Simulation summary

Li8ThO6(0001) in R-3, no. 148 by r2SCAN -> surface energy 0.69 J/m²
GeNb6O16 in P-1, no. 2 by r2SCAN -> calculated least direct gap 2.22 eV
Sr2Al3O6(1 1 0) in I-43m, no. 217 by r2SCAN -> surface energy 1.11 J/m²
Sr3SnSe4 in I-43m, As on Se's site by the study of a defect in HSE06 (with r²SCAN's lattice and size correction) -> defect's donor level by HSE06, below the conduction-band bottom 2.22 eV, defect's acceptor level by HSE06, above the valence-band top 0.43 eV, defect's deepest level by HSE06, from the nearer band edge 0.43 eV
GaTaF6 in P2/c, no. 13 by r²SCAN+rVV10 -> magnetic moment 0.00 μB per atom
O3-sodium chromium oxide in R-3m, no. 166, ion: O, by: vacancy, directions: 1 by HSE06 (on a learned potential's structures, which DFT didn't relax again where its forces were small, with any size correction from that potential's own relaxations, and in HSE06's lattice) (remark: here with no correction for the supercell's size) -> migration barrier for O by vacancies along the easiest path, by HSE06 1.69 eV
MgNi2Ga(1 1 0) in Fm-3m, no. 225, spin polarization neglected by r2SCAN -> surface energy 1.32 J/m²
Hg2TiTe4 in I-4, no. 82 by r²SCAN+rVV10 -> volume 33.3 Å³ per atom
La2ThTa2N6 in I4/mmm by r2SCAN -> shear modulus 85 GPa, Young's modulus 224 GPa
BaTa2Se4 in Pbcm, (102) surface by r2SCAN -> surface energy 0.65 J/m²
YCI in P21/c, no. 14 by rev-vdW-DF2 -> volume 24.9 Å³ per atom; vs measured: YCI (C2/m): volume 24.03 Å³/atom (diffraction)
Pd4PtBi3Sb in P63/mmc by r²SCAN+rVV10 -> density 11.98 g/cm³, energy above competing phases 136 meV/atom, cohesive energy 4.04 eV/atom, states at Fermi level 0.46 per eV per atom